{"compound": "MoVNaCl6", "space_group": "P312, No. 149", "method": "r2SCAN+U+rVV10", "largest atomic magnetic moment [Bohr magnetons]": 2.41, "μ_0M [T]": 0.00, "energy by which FM order is favored over the best competing order [meV per magnetic atom]": -439}
{"compound": "ScY2Ge2", "space_group": "Pnma, No. 62", "method": "DFT-r2SCAN", "largest atomic magnetic moment [Bohr magnetons]": 0.21, "μ_0M [T]": 0.00, "absolute value of the spin polarization at E_F [%]": 0.0, "energy by which FM order is favored over the best competing order [meV per magnetic atom]": -6}
{"compound": "RuCoCl6", "space_group": "C2, No. 5", "method": "r2SCAN+U", "remark": "the magnetic order is undecided", "largest atomic magnetic moment [Bohr magnetons]": 2.65, "μ_0M [T]": 0.06, "energy by which FM order is favored over the best competing order [meV per magnetic atom]": -9}
{"compound": "FeKO2", "space_group": "Pbca, No. 61", "method": "r2SCAN+U", "largest atomic magnetic moment [Bohr magnetons]": 3.68, "μ_0M [T]": 0.00, "energy by which FM order is favored over the best competing order [meV per magnetic atom]": -312, "expt.": "ordered moment 3.91 μB (for Fe)"}
{"compound": "NiMnP2O8", "space_group": "C2/m, No. 12", "method": "DFT-r2SCAN", "largest atomic magnetic moment [Bohr magnetons]": 2.48, "μ_0M [T]": 0.00, "energy by which FM order is favored over the best competing order [meV per magnetic atom]": -8}
{"compound": "Co2FeNb", "space_group": "Fm-3m, No. 225", "method": "DFT-r2SCAN", "largest atomic magnetic moment [Bohr magnetons]": 3.26, "μ_0M [T]": 1.44, "absolute value of the spin polarization at E_F [%]": 11, "energy by which FM order is favored over the best competing order [meV per magnetic atom]": 84}
{"compound": "ThNpF9", "space_group": "P422", "method": "DFT-r2SCAN", "remark": "the magnetic order is undecided", "largest atomic magnetic moment [Bohr magnetons]": 1.79, "μ_0M [T]": 0.17, "energy by which FM order is favored over the best competing order [meV per magnetic atom]": 0.0}
{"compound": "Cr2AlCsSe4", "space_group": "F222, No. 22", "method": "DFT-PBE", "largest atomic magnetic moment [Bohr magnetons]": 2.99, "μ_0M [T]": 0.00, "energy by which FM order is favored over the best competing order [meV per magnetic atom]": -371}
{"compound": "CoCs2F5", "space_group": "P4/mmm, No. 123", "method": "r2SCAN+U", "largest atomic magnetic moment [Bohr magnetons]": 3.12, "μ_0M [T]": 0.00, "energy by which FM order is favored over the best competing order [meV per magnetic atom]": -58}
{"compound": "NaMnF4", "space_group": "P21/c", "method": "DFT-r2SCAN", "remark": "the magnetic order is undecided", "largest atomic magnetic moment [Bohr magnetons]": 3.23, "μ_0M [T]": 0.60, "energy by which FM order is favored over the best competing order [meV per magnetic atom]": 0.0, "expt.": "ordered moment 3.5 μB (for Mn, 4 K, neutron powder diffraction)"}
{"compound": "MnWB", "space_group": "Pnma, No. 62", "method": "DFT-r2SCAN", "largest atomic magnetic moment [Bohr magnetons]": 1.92, "μ_0M [T]": 0.70, "absolute value of the spin polarization at E_F [%]": 12, "energy by which FM order is favored over the best competing order [meV per magnetic atom]": 64}
{"compound": "SnV2Zr", "space_group": "Fm-3m, No. 225", "method": "DFT-r2SCAN", "largest atomic magnetic moment [Bohr magnetons]": 2.60, "μ_0M [T]": 0.00, "energy by which FM order is favored over the best competing order [meV per magnetic atom]": -653}